Simulation summary

| Formula | Space group | System | experimental value | Theory | Remark | Result |
|---|---|---|---|---|---|---|
| tetragonal Y2NiMg | P4/mmm | - | - | rMS-RPBEl | - | near-Fermi-level density of states (DOS, window half-width ≈ 0.2 eV) 0.705 states/eV per atom |
| trigonal B6P2AsSb3 | P3m1 | - | - | HISS+SOC | - | calculated electronic band gap 0.95 eV |
| hexagonal Cd2MnS3 | P6_3mc | +3% biaxial strain in the (11-20) plane, other dimensions held | - | PBEsol | not the ground state | maximum local spin moment 4.316 μB; strain energy Es 17.21 meV/atom; mean in-plane stress σ∥ (positive = tensile) 3.699 GPa |
| monoclinic ZrPbTeSe6 | Cm | - | - | MACE-MPA-0 (machine-learned potential) | - | θD^el 122.0 K |
| monoclinic CuAgCdSnS2Te2 | C2 | - | - | HSE06 | - | calculated lowest direct band-gap energy E_dir 0.578 eV; orientationally averaged effective hole mass (harmonic average) 0.246 mₑ |
| hexagonal TiWS2Te2 | P-6m2 | +1% uniaxial strain along [11-20] | - | rVV10 | - | maximum local spin moment 0.194 μB; strain energy Es 0.836 meV/atom; longitudinal stress in uniaxial tension (+) or compression (−) 1.137 GPa |
| hexagonal Mo2Ru3Ni | P-6m2 | - | - | GAM | - | near-Fermi-level density of states (DOS, window half-width ≈ 0.2 eV) 1.213 states/eV per atom; near-EF spin polarization -20.95 %; maximum local spin moment 0.582 μB |
| tetragonal Pt8Cu | I4/mmm | - | - | PET-OMat-S (machine-learned potential) | - | lowest optical phonon frequency at Γ (imaginary shown as negative) 85.64 cm-1 |
| monoclinic ScNbO4 (scandium niobate) | C2/m | - | - | BLYP | - | ΔHf -3.39 eV/atom |
| Ti6InSn2 | P-62m | - | - | PBEsol | - | ΔHf -0.22 eV/atom |
| tetragonal V3WRu2 | P4/mmm | - | - | SG4 | - | near-Fermi-level density of states (DOS, window half-width ≈ 0.2 eV) 0.964 states/eV per atom |
| hexagonal BaLa | P-6m2 | - | - | PET-OMat-S (machine-learned potential) | - | ΔHf 0.20 eV/atom |
| Hf2IrPd | I4/mmm | - | - | HSE06 | - | near-Fermi-level density of states (DOS, window half-width ≈ 0.2 eV) 0.625 states/eV per atom; average vF 5.130 10⁵ m/s |
| monoclinic Ba3SrSn2Te6 | Cm | - | - | r2SCAN | - | polycrystalline shear wave velocity 1.839 km/s; θD^el 178.5 K |
| orthorhombic Be3SO2 | Cmc2_1 | - | - | vdW-DF3-opt2 | doubtful | orientationally averaged effective hole mass (harmonic average) 1.542 mₑ |
| trigonal SnPt2Se6 | P-3m1 | +1.5% biaxial strain in the (0001) plane | - | rVV10 | without LO-TO splitting | highest optical phonon frequency at Γ 219 cm-1 |
| stannite Cu2HgSnSe4 | I-42m | - | volume 24.25 Å³/atom (diffraction) | LDA | - | volume per atom 23.5 Å³ per atom |
| cubic barium fluoride | Fm-3m | +1.6% biaxial strain in the (110) plane, other dimensions held | - | PBEsol | - | strain energy Es 4.094 meV/atom; mean in-plane stress σ∥ (positive = tensile) 2.068 GPa |
| anatase (titanium dioxide) | - | +1.5% uniaxial strain along [110] | unstrained TiO2 (anatase, I41/amd): highest zone-centre phonon 639 cm⁻¹ (powder, Raman) | r2SCAN | without LO-TO splitting | highest optical phonon frequency at Γ 633 cm-1 |
| α-PbO2-type germanium dioxide | Pbcn | +1.5% biaxial strain in the (001) plane, other dimensions held | unstrained GeO2 (phase not stated): static permittivity 7.44 (in the basal plane, 298 K, infrared) | r2SCAN | - | static k value 14.3 |
| orthorhombic B4Se4ClF3 | Amm2 | - | - | HSE06+D3 | - | ρ_calc 2.693 g/cm3; avg. NN distance rNN 1.593 Å; cell parameter a 7.131 Å; lattice parameter b 6.344 Å; c 12.31 Å; mean nearest-neighbor distance dNN(F) 1.314 Å |
| tetragonal MnFe2Ni3 | P4/mmm | - | - | HSE06 | doubtful | volume per atom 12.4 Å³ per atom |
| orthorhombic CoGe2 (cobalt digermanide) | Cmce | +3% biaxial strain in the (100) plane | - | PET-MAD-S 1.6 (machine-learned potential) | - | lowest optical phonon frequency at Γ (imaginary shown as negative) 95.16 cm-1 |
| tetragonal TiMo7 | P4/mmm | -1% biaxial strain in the (001) plane | - | LDA | - | near-Fermi-level density of states (DOS, window half-width ≈ 0.2 eV) 0.505 states/eV per atom |
| cubic Fe3Ge | Pm-3m | - | - | BEEF-vdW | - | lowest optical phonon frequency at Γ (imaginary shown as negative) 169.8 cm-1 |
| tetragonal Fr2RbH3 | I4/mmm | -2% biaxial strain in the (100) plane | - | r2SCAN | - | static k value 10.0 |
| Ga3BP4 | R3m | - | - | GFN1-xTB (tight binding) | - | bulk modulus B 83 GPa |
| monoclinic HfSn5Se12 | C2 | - | - | AM05 | doubtful: it includes the strain energy of another functional's geometry | ΔE_mix vs. Fdd2 SnSe2 and Fdd2 HfSe2 43.94 meV/atom |
| Nb3CrC4 | Pm-3m | - | - | HISS | - | net magnetization 0.30 μ_B/atom |
| orthorhombic Ba2Tl2O5 | Ima2 | +1.2% biaxial strain in the (001) plane | - | HSE06 | - | strain energy Es 2.404 meV/atom; mean in-plane stress σ∥ (positive = tensile) 1.745 GPa |
| monoclinic MgCdZn2Se2S2 | C2 | -2.25% biaxial strain in the (001) plane | - | HISS | - | calculated lowest direct band-gap energy E_dir 3.276 eV; strain energy Es 6.761 meV/atom; mean in-plane stress σ∥ (positive = tensile) -2.087 GPa |
| tetragonal Na2AgAsO4 | I-4 | - | - | rev-vdW-DF2 | - | orientationally averaged effective hole mass (harmonic average) 2.406 mₑ |